DFT results

## tetragonal Ga3N2As [I-4m2, no. 119], (100) biaxial strain, ε = -4.5%
SCAN results
electronic DOS in a window of about ±0.2 eV centered on the Fermi energy: 0.099 states/eV per atom

## monoclinic PtNi3GeSi3 [Pm, no. 6]
r²SCAN results
electronic DOS in a window of about ±0.2 eV centered on the Fermi energy: 0.267 states/eV per atom

## zincblende FeO
LDA results
remark: not the ground state
electronic DOS in a window of about ±0.2 eV centered on the Fermi energy: 1.122 states/eV per atom
average v_F: 1.811 10⁵ m/s
near-E_F spin polarization: -62.45 %
largest atomic spin magnetic moment: 3.092 μB
experiment: FeO (Fm-3m): ordered moment = 4.03 μB (for Fe, for the composition Fe₀.₉₉O, at 8 K, by neutron diffraction, on a powder)

## rhombohedral HfMoCSi [R3m, no. 160]
r²SCAN results
electronic DOS in a window of about ±0.2 eV centered on the Fermi energy: 0.296 states/eV per atom
average v_F: 3.598 10⁵ m/s

## CoNi3Sn4 [R3]
BLYP results
electronic DOS in a window of about ±0.2 eV centered on the Fermi energy: 0.679 states/eV per atom

## cubic NiIn3 [Pm-3m, no. 221]
GGA-PBE results
electronic DOS in a window of about ±0.2 eV centered on the Fermi energy: 0.503 states/eV per atom
average v_F: 8.369 10⁵ m/s

## tetragonal Li2PbSbBi [P4mm, no. 99]
GGA-PBE results
electronic DOS in a window of about ±0.2 eV centered on the Fermi energy: 0.430 states/eV per atom

## tetragonal BaSrRuO4 [I4mm, no. 107], (001) biaxial strain, ε = -4.5%
GGA-PBE results
electronic DOS in a window of about ±0.2 eV centered on the Fermi energy: 0.380 states/eV per atom
strain energy: 59.73 meV per atom
mean in-plane stress σ_∥ (positive = tensile): -16.91 GPa

## orthorhombic Zr3WRu2Si3 [Amm2, no. 38], (100) biaxial strain, ε = +1%
GGA-PBEsol results
electronic DOS in a window of about ±0.2 eV centered on the Fermi energy: 0.360 states/eV per atom
strain energy: 2.706 meV per atom
mean in-plane stress σ_∥ (positive = tensile): 2.970 GPa

## tetragonal CsLa2CAs [P4mm, no. 99]
GGA-PBE results
electronic DOS in a window of about ±0.2 eV centered on the Fermi energy: 0.302 states/eV per atom

## Zr2Al [I4/mcm], -1% biaxial strain in the (001) plane
WC results
electronic DOS in a window of about ±0.2 eV centered on the Fermi energy: 1.084 states/eV per atom

## Hg2Sb2Te5 [P-3m1], +1% biaxial strain in the (0001) plane
LDA results
remark: doubtful
electronic DOS in a window of about ±0.2 eV centered on the Fermi energy: 0.235 states/eV per atom

## Fe2Co4InAl [R-3m], +1.2% biaxial strain in the (0001) plane
r2SCAN+rVV10 results
remark: doubtful
electronic DOS in a window of about ±0.2 eV centered on the Fermi energy: 0.411 states/eV per atom
near-E_F spin polarization: -15.39 %

## hexagonal FeSb [P63/mmc, no. 194]
LDA results
remark: not the ground state
electronic DOS in a window of about ±0.2 eV centered on the Fermi energy: 0.833 states/eV per atom
average v_F: 3.547 10⁵ m/s
near-E_F spin polarization: -27.74 %
largest atomic spin magnetic moment: 0.985 μB

## tetragonal NiC3P4 [I-42m, no. 121], at 4 gigapascals
GGA-PBE results
remark: doubtful
electronic DOS in a window of about ±0.2 eV centered on the Fermi energy: 0.043 states/eV per atom

## Zr2CrSi6 [C222], -2.4% biaxial strain in the (100) plane
GGA-PBE results
electronic DOS in a window of about ±0.2 eV centered on the Fermi energy: 0.306 states/eV per atom
strain energy: 19.36 meV per atom
mean in-plane stress σ_∥ (positive = tensile): -9.020 GPa

## tetragonal SrZn2Ge2 [I4/mmm, no. 139]
GGA-PBE results
electronic DOS in a window of about ±0.2 eV centered on the Fermi energy: 0.244 states/eV per atom

## trigonal ordered Ge1.5Si0.5C [P3m1, no. 156]
GFN1-xTB (tight binding) results
electronic DOS in a window of about ±0.2 eV centered on the Fermi energy: 0.325 states/eV per atom
arithmetic mean of the Voigt and Reuss shear moduli: 14.08 GPa
polycrystalline Young's modulus (Hill): 37.71 GPa
elastic stiffness constant C11: 109.7 GPa
elastic stiffness constant C12: 48.18 GPa
elastic stiffness constant C13: 7.30 GPa

## rhombohedral Cr2CO [R-3m, no. 166]
GGA-PBE results
remark: not the ground state
electronic DOS in a window of about ±0.2 eV centered on the Fermi energy: 0.915 states/eV per atom
average v_F: 1.929 10⁵ m/s
near-E_F spin polarization: 66.30 %
largest atomic spin magnetic moment: 1.484 μB

## Al3Ag [Pm-3m], on the lattice of Pt3Ag
GGA-PBE results
electronic DOS in a window of about ±0.2 eV centered on the Fermi energy: 0.335 states/eV per atom
average v_F: 12.99 10⁵ m/s
arithmetic mean of the Voigt and Reuss shear moduli: 29.47 GPa
polycrystalline Young's modulus (Hill): 80.78 GPa
elastic stiffness constant C11: 171.8 GPa
elastic stiffness constant C12: 70.22 GPa

## PbGe9 [R3m]
LDA results
electronic DOS in a window of about ±0.2 eV centered on the Fermi energy: 0.088 states/eV per atom

## hexagonal Ti4GaC2Bi [P-6m2, no. 187], +1.5% [0001] uniaxial strain
r²SCAN results
electronic DOS in a window of about ±0.2 eV centered on the Fermi energy: 0.455 states/eV per atom

## tetragonal ZrWTe8 [P422, no. 89], (110) biaxial strain, ε = -2%
GGA-PBE results
electronic DOS in a window of about ±0.2 eV centered on the Fermi energy: 0.285 states/eV per atom

## tetragonal PbZnSSe [P4/mmm, no. 123], at 6 gigapascals
GGA-PBEsol results
electronic DOS in a window of about ±0.2 eV centered on the Fermi energy: 0.210 states/eV per atom
average v_F: 7.835 10⁵ m/s

## rutile VO2, -1% [001] uniaxial strain
PW91 results
electronic DOS in a window of about ±0.2 eV centered on the Fermi energy: 0.489 states/eV per atom
near-E_F spin polarization: 87.25 %
largest atomic spin magnetic moment: 0.905 μB

## rhombohedral MnCu [R-3m, no. 166]
LDA results
remark: doubtful
electronic DOS in a window of about ±0.2 eV centered on the Fermi energy: 1.244 states/eV per atom
average v_F: 3.246 10⁵ m/s

## tetragonal CuSiSb2 [P4/mmm, no. 123], at 2 gigapascals
rSCAN results
electronic DOS in a window of about ±0.2 eV centered on the Fermi energy: 0.470 states/eV per atom

## rhombohedral Co3PtSi4 [R3, no. 146], +2.25% shear, axes [11-20] and [0001]
GGA-PBE results
electronic DOS in a window of about ±0.2 eV centered on the Fermi energy: 0.431 states/eV per atom
strain energy: 1.463 meV per atom
shear stress τ: 1.747 GPa

## rhombohedral CoNi2Cu2 [R3m, no. 160], ε_biax = +1% in the (0001) plane, all other strains zero
GGA-PBE results
electronic DOS in a window of about ±0.2 eV centered on the Fermi energy: 1.001 states/eV per atom
near-E_F spin polarization: -62.44 %
largest atomic spin magnetic moment: 1.676 μB
strain energy: 2.906 meV per atom
mean in-plane stress σ_∥ (positive = tensile): 4.020 GPa

## orthorhombic ordered NbAs0.5P0.5 [Imm2, no. 44], +1.8% shear, axes [100] and [010]
optB88-vdW results
remark: doubtful
electronic DOS in a window of about ±0.2 eV centered on the Fermi energy: 0.199 states/eV per atom

## trigonal Ge2V3C3Sn2 [P3m1, no. 156], lattice parameters set to Ge2Si3C3Sn2 values
GGA-PBE results
electronic DOS in a window of about ±0.2 eV centered on the Fermi energy: 0.561 states/eV per atom
near-E_F spin polarization: 34.30 %
largest atomic spin magnetic moment: 0.842 μB

## MnPTe3, sheet
GGA-PBE results
electronic DOS in a window of about ±0.2 eV centered on the Fermi energy: 0.447 states/eV per atom
near-E_F spin polarization: 54.39 %
mean in-plane stiffness (2D Young's modulus): 36.75 N/m
largest atomic spin magnetic moment: 3.920 μB